With Stillinger-Weber (force field), we obtain for a free-standing 2D crystal of Mo1 S1 Se3 Te2 W2 an energy of mixing from W2MoS3Se3 and W2MoTe3Se3 as such sheets of 5.568 meV/atom.

Calculations on As substituting for Se (next to 3 Mo) in MoVS2Se2 (space group P3m1) (1 in 8) with PBE+D3(BJ) yield a density of states within about 0.4 eV of the Fermi level of 0.451 states/eV per atom, a spin polarisation near the Fermi level of -19.38 %, a net spin moment of the cell of 3.133 μB and a largest spin moment on one atom of 0.770 μB.

With PBE+D3, we obtain for ordered Mg0.5Zn0.5O(100) (space group Pmn2_1) (5.0 Å slab) a computed smallest direct gap of 2.205 eV. In the lab, Mg0.5Zn0.5O (alloy, P63mc) shows a band gap of 4.5 eV (film).

Calculations on intermetallic TaW2Mo (space group Cmm2) with PBE yield a density of states within about 0.2 eV of the Fermi level of 0.388 states/eV per atom and a mean Fermi velocity of 7.364 10⁵ m/s.